DFT results

According to r²SCAN+rVV10, Tl2PbS2 (R-3m) has a bulk modulus B_0 of 30 GPa.
According to DFT (r2SCAN), LiTi2N3 (C2/m, monoclinic) has a bulk modulus B_0 of 211 GPa.
At the r²SCAN+rVV10 level, ZnGaAsS (R3m) shows a bulk modulus B_0 of 76 GPa.
According to DFT (r2SCAN), ScPt2In2 (P63/mmc) has a bulk modulus B_0 of 114 GPa.
At the DFT (r2SCAN) level, HfCu3 (Pmmn) shows a bulk modulus B_0 of 155 GPa.
According to r²SCAN+rVV10, Mg2HfB6 (P6/mmm, hexagonal) has a bulk modulus B_0 of 176 GPa.
According to DFT (r2SCAN), YGe2 (Cmcm) has a bulk modulus B_0 of 79 GPa.
According to DFT-PBEsol, Mg2HfRh2Ag (P4/mmm, tetragonal) has a bulk modulus B_0 of 108 GPa.
At the DFT (r2SCAN) level, AlN (Pbam, orthorhombic) shows a bulk modulus B_0 of 208 GPa. In the lab, AlN (hexagonal, P63mc) shows a bulk modulus of 207.9 GPa.
According to DFT (r2SCAN), Cu2Ag6Zn3Si2 (P-43m, cubic) has a bulk modulus B_0 of 110 GPa.
According to r²SCAN+rVV10, Ca2GeSe3 (P-3m1, trigonal) has a bulk modulus B_0 of 57 GPa.
According to DFT (r2SCAN), YCo2In (Fm-3m, cubic) has a bulk modulus B_0 of 82 GPa.
At the DFT (r2SCAN) level, K7Na2LiTe (P-6m2) shows a bulk modulus B_0 of 5 GPa.
At the r²SCAN+U level, Pb2FeNbO6 (I4mm, tetragonal) shows a bulk modulus B_0 of 90 GPa.
At the DFT (r2SCAN) level, NiGaSi (F-43m, cubic) shows a bulk modulus B_0 of 150 GPa.
According to DFT (r2SCAN), BiTa3S6 (P6_3/mcm, hexagonal) has a bulk modulus B_0 of 81 GPa.
According to DFT-PBEsol, Li4C4Bi (R-3m) has a bulk modulus B_0 of 68 GPa.
According to DFT (r2SCAN), Ga4BiSb3 (Pmn2_1, orthorhombic) has a bulk modulus B_0 of 50 GPa.
According to DFT (r2SCAN), Sc2AsTe (R-3m, rhombohedral) has a bulk modulus B_0 of 79 GPa.
At the DFT (r2SCAN) level, DyMg7 (I4/mmm, tetragonal) shows a bulk modulus B_0 of 41 GPa.
At the DFT (r2SCAN) level, HfTiN (Cmmm, orthorhombic) shows a bulk modulus B_0 of 208 GPa.
At the DFT-PBEsol level, Zr6CuCd2 (P-62m, hexagonal) shows a bulk modulus B_0 of 105 GPa.
According to DFT (r2SCAN), MnGa2Al2 (Pn-3m, cubic) has a bulk modulus B_0 of 86 GPa.
At the DFT (r2SCAN) level, Sc5Ga2Al13 (P4/m) shows a bulk modulus B_0 of 94 GPa.
According to DFT (r2SCAN), CaIn2O4 (Fd-3m) has a bulk modulus B_0 of 134 GPa.
At the DFT (r2SCAN) level, Ti3Mo4C7 (R-3m, rhombohedral) shows a bulk modulus B_0 of 323 GPa.
At the DFT (r2SCAN) level, hP12-WB2 shows a bulk modulus B_0 of 337 GPa. Experiment gives WB2 (P63/mmc) a bulk modulus of 349 GPa (powder, ultrasonic).
At the DFT (r2SCAN) level, AlCrP2O2N4 (Pmc21) shows a bulk modulus B_0 of 245 GPa.
According to DFT (r2SCAN), Zr2B2N (P-6m2) has a bulk modulus B_0 of 242 GPa.
According to DFT-PBEsol, CaAu2Ga8 (I4/mmm) has a bulk modulus B_0 of 73 GPa.
According to r²SCAN+rVV10, Hg4ZnAs2I4 (I-4, tetragonal) has a bulk modulus B_0 of 28 GPa.
At the DFT (r2SCAN) level, Rb2YReN4 (Pc) shows a bulk modulus B_0 of 44 GPa.